DFT results

Formula & Symmetry & System & Theory & Remark & Result & experiment \\
\hline
BeZnSe$_{2}$ & No. 31 & (110) slab, 10.2 Å film & DFT (PBEsol) & - & surface formation energy 0.92 J/m2 & - \\
MoCr$_{4}$ & No. 87 & (100) slab, 16.1 Å film & hybrid DFT (HSE06) & doubtful: it includes the strain energy of another functional's geometry & surface formation energy 3.66 J/m2 & - \\
neptunium antimonide & No. 225 & - & PBEsol+D3(BJ)-ATM & - & electronic density of states near the Fermi level (within about 0.2 eV) 4.215 states/eV per atom; Fermi-surface average of v$_{F}$ 0.651 10⁵ m/s; electron spin polarization in an energy window around E$_{F}$ 96.50 %; maximum site-projected spin moment 3.600 Bohr magnetons & ordered moment = 2.5 μB (polycrystal, for Np) \\
PdZn$_{5}$ & No. 65 & (010) slab, 11.5 Å film & DFT (r2SCAN) & doubtful & electronic density of states near the Fermi level (within about 0.2 eV) 0.247 states/eV per atom & - \\
In7GaSe4S4 & P1 & neutral In vacancy (site 3 of 7), 32-atom cell, from the pure elements & r2SCAN+D3(BJ) & doubtful: it includes the strain energy of another functional's geometry & defect formation enthalpy ΔH$_{f}$ 2.90 eV & - \\
CuPtSb & No. 216 & (110) slab, 6.4 Å film & hybrid DFT (HSE06) & doubtful & WF 4.78 eV & - \\
Ca$_{3}$Cu$_{7}$Ga$_{2}$ & No. 12 & neutral vacancy on the copper sublattice (7-fold site), 36-atom cell, from the pure elements & DFT (r2SCAN) & - & defect formation enthalpy ΔH$_{f}$ 0.85 eV & - \\
Au3Cu2In & Cmmm & (010) surface, 12.9 Å film & DFT (r2SCAN) & - & surface formation energy 0.82 J/m2 & - \\
BaPd$_{2}$Al$_{3}$ & No. 63 & gold at the palladium position, 1 in 8 & DFT (r2SCAN) & - & electronic density of states near the Fermi level (within about 0.4 eV) 0.401 states/eV per atom & - \\
Mg$_{2}$ZnNiO$_{4}$ & No. 65 & - & DFT (PBEsol) & not the ground state & net magnetic moment μ 0.25 μB/atom & - \\
La$_{2}$VIr$_{4}$Si$_{3}$ & No. 115 & germanium at the silicon position (5-fold site), 1 in 9 & DFT (PBEsol) & doubtful: it relaxed to a cell whose proportions differ from the given one's by over 8% & electronic density of states near the Fermi level (within about 0.4 eV) 0.686 states/eV per atom; electron spin polarization in an energy window around E$_{F}$ -0.47 %; total spin moment per cell 0.381 Bohr magnetons; maximum site-projected spin moment 0.086 Bohr magnetons & - \\
BaCaPt & No. 129 & (101) slab, 12.2 Å film & BEEF-vdW & doubtful & electronic density of states near the Fermi level (within about 0.2 eV) 0.524 states/eV per atom & - \\
TaRh$_{3}$ & No. 194 & (0001) slab, 4.4 Å film & optB88-vdW & - & theoretical band gap 0.00 eV & - \\
PdCuSn$_{4}$ & No. 69 & neutral vacancy on the palladium sublattice, 24-atom cell & BEEF-vdW & - & electronic density of states near the Fermi level (within about 0.4 eV) 0.429 states/eV per atom & - \\
ordered In$_{0.5}$GaAl$_{0.5}$S$_{3}$ & No. 15 & neutral indium antisite on the aluminum site, 40-atom cell, from the pure elements & DFT (r2SCAN) & - & defect formation enthalpy ΔH$_{f}$ 1.15 eV & - \\
Ca$_{2}$Ni$_{2}$Ge & No. 15 & - & SevenNet-l3i5 (machine-learned potential) & - & modulus of rigidity (Hill average) 28.27 GPa; VRH Young's modulus 74.01 GPa; isotropic Poisson ratio (VRH) 0.309; polycrystalline longitudinal sound velocity 4.688 km s⁻¹; v$_{t}$ (polycrystal) 2.464 km s⁻¹; θ$_{D}$^el 306.0 K & - \\